WTeSe in Cm by G0W0@r2SCAN (with r2SCAN's spin-orbit coupling added) → calculated direct bandgap E$_g$,dir (G0W0 with SOC) 1.25 eV, lowest direct bandgap relative to the fundamental bandgap (one-shot GW with spin-orbit interaction) 0.11 eV
In$_2$FeMnO$_6$ in Pc by r2SCAN meta-GGA (remark: not an altermagnet) → maximum spin polarization of the current over all directions 0.00 %, largest altermagnetic splitting between spin-up and spin-down bands 0.00 eV, average AM spin splitting 0.000 eV
Ru$_2$Fe$_4$Ca$_3$Si$_6$ in C2/m by r2SCAN meta-GGA → crystal density 4.83 g cm⁻³, E$_{coh}$ per atom 4.83 eV/atom, Fermi-level density of states 0.515 per eV per atom
α-TeO2 in P41212 by r2SCAN meta-GGA → V/N 15.1 Å³ per atom [experiment: volume 14.70 Å³/atom (diffraction)]
Pt$_8$Fe$_2$MnCrMo$_4$ in P4/mmm by r2SCAN meta-GGA (remark: the magnetic order is undecided) → net magnetic moment μ 0.41 μB per atom
La2MgGeO6 in P21/c, (100) surface by r2SCAN meta-GGA → E$_{surf}$ 1.38 J/m^2
GaLaCa$_2$S$_5$ in Pnma by r2SCAN meta-GGA → crystal density 3.60 g cm⁻³, E$_{coh}$ per atom 4.87 eV/atom
OsCuO$_3$ in R$\bar{3}$c by HSE06 hybrid DFT → V/N 10.3 Å³ per atom
Ni$_5$Sr$_{10}$O$_{19}$ in Immm by r2SCAN meta-GGA (remark: the magnetic order is undecided) → net magnetic moment μ 0.08 μB per atom
NiTa$_2$O$_4$Se$_2$ in P2$_1$/c by r2SCAN+rVV10 → calculated smallest valence-to-conduction band separation at the same k-point 0.05 eV
β-cristobalite SiO2 in I-42d by HSE06 hybrid DFT → calculated smallest valence-to-conduction band separation at the same k-point 7.59 eV, crystal density 2.16 g cm⁻³ [experiment: SiO2 (P42/mnm): optical gap 8.75 eV (single crystal, 290 K, optical absorption threshold); SiO2 (phase not stated): density 2.65 g/cm³ (crystalline)]
RbLiN$_2$O$_6$ in P2$_1$2$_1$2$_1$ by HSE06 hybrid DFT → calculated VBM–CBM gap 5.53 eV
Ta$_7$Cr$_3$O$_{19}$ in Pm by HSE06 hybrid DFT → calculated VBM–CBM gap 0.51 eV
PtOF$_2$ in P2$_1$2$_1$2 by r2SCAN+rVV10 → crystal density 8.96 g cm⁻³, energy above the convex hull of competing phases 58 meV atom⁻¹, E$_{coh}$ per atom 3.79 eV/atom
Sm$_2$La$_3$Ca$_{11}$O$_{14}$ in P4mm by r2SCAN0 → crystal density 4.89 g cm⁻³, energy above the convex hull of competing phases 49 meV atom⁻¹
FeMnF$_6$ in P2$_1$/c by r2SCAN+U → crystal density 3.67 g cm⁻³, energy above the convex hull of competing phases 3 meV atom⁻¹